N2 O1 Zr2 (space group I4/mmm, #139)
functional: DFT-LDA
remark: without LO-TO splitting
highest phonon wavenumber at q = 0 (without LO–TO splitting): 774 1/cm

BaPt3 (space group R-3m)
functional: r2SCAN meta-GGA
remark: without LO-TO splitting
highest phonon wavenumber at q = 0 (without LO–TO splitting): 163 1/cm

ferroelectric LN, +0.5% biaxial strain in the (0001) plane
functional: r2SCAN meta-GGA
remark: without LO-TO splitting
highest phonon wavenumber at q = 0 (without LO–TO splitting): 887 1/cm
lab value: unstrained LiNbO3 (R-3): highest zone-centre phonon 738 cm⁻¹ (powder, Raman scattering)

SO2 (sulfur(IV) oxide) (space group P1, #1), at 1 GPa
functional: r2SCAN+D3(BJ)
remark: without LO-TO splitting
highest phonon wavenumber at q = 0 (without LO–TO splitting): 1310 1/cm
lab value: SO2 (Aea2) at ambient pressure: highest zone-centre phonon 1322 cm⁻¹ (infrared absorption)